Simulation summary

| formula | space group | system | theory | remark | volume [Å³/atom] | experimental value |
|---|---|---|---|---|---|---|
| Cr₄Zr₂Si₅ | Ibam | - | DFT (PBE) | - | 13.8 | volume 13.99 Å³/atom (diffraction) |
| CdZnSe₂ | P4̄m2 | - | PBE+D4 | - | 25.8 | - |
| double perovskite Ba₂LuSbO₆ | - | - | DFT (r2SCAN) | - | 14.6 | - |
| Y₆ScInN₈ | C2/m | biaxial ε∥ = +1%, (001) plane | PET-OMat-S (machine-learned potential) | - | 14.3 | - |
| Sr₂SiCO₆ | R32 | - | DFT (PBE) | - | 15.8 | - |
| MgZnO₂ | R3̄m | +3% [112̄0] uniaxial strain | PBEsol+D3 | - | 9.6 | - |
| GeSnO₄ | P2₁ | - | DFT (PBE) | - | 17.0 | - |
| galena (lead monosulfide) | - | - | SevenNet-l3i5 (machine-learned potential) | - | 27.1 | volume 26.15 Å³/atom (diffraction) |
| chromium(III) nitride | I4/mmm | - | DFT (r2SCAN) | - | 8.9 | CrN (Fm-3m): volume 8.92 Å³/atom (diffraction) |
| Ti2NbCN2 | Imm2 | - | DFT (PBEsol) | - | 9.9 | - |
| In₄B₃P₇ | Cm | - | PET-OMat-S+D3(BJ) (machine-learned potential) | - | 18.4 | - |
| PtCdPb | P4̄3m | - | SCAN | - | 22.9 | - |
| La₂BiAl₃S₉ | Cmmm | external pressure of 6 GPa | MACE-MPA-0 (machine-learned potential) | - | 19.4 | - |
| CuPt-type InGaP₂ | - | - | DFT (PBEsol) | - | 22.7 | - |
| TiMoAl6 | P4/mmm | -3.6% biaxial strain in the (001) plane | PET-OMAD-S (machine-learned potential) | - | 14.2 | - |
| Si₃Ge₂Sn | P3m1 | +1% [11̄00] uniaxial strain | DFT (PBE) | - | 23.9 | - |
| Cd2HgZnS4 | P3m1 | +1.6% biaxial strain in the (0001) plane | Stillinger-Weber (force field) | - | 24.0 | - |
| W₂NCl₈ | P1̄ | biaxial ε∥ = +2%, (001) plane | rev-vdW-DF2 | - | 25.1 | - |
| WZ indium monoarsenide | - | - | rSCAN | - | 28.4 | InAs (F-43m): volume 27.79 Å³/atom (diffraction) |
| Zr₃NbMo₂N₆ | Cm | biaxial ε∥ = -1%, (010) plane | DFT (r2SCAN) | - | 11.3 | - |
| t-tellurium | - | - | vdW-DF2 | doubtful: it relaxed to a cell whose proportions differ from the given one's by over 8% | 41.1 | volume 34.00 Å³/atom (diffraction) |
| Fe₂Mn₃O₈ | Cmce | - | PBE+U | - | 11.2 | - |
| Cu₂FeGeTe₄ | I4̄2m | external pressure of 4 GPa | DFT (PBEsol) | - | 24.6 | - |
| H₂TaNbO₆ | C2/c | - | DFT (PBE) | - | 13.0 | - |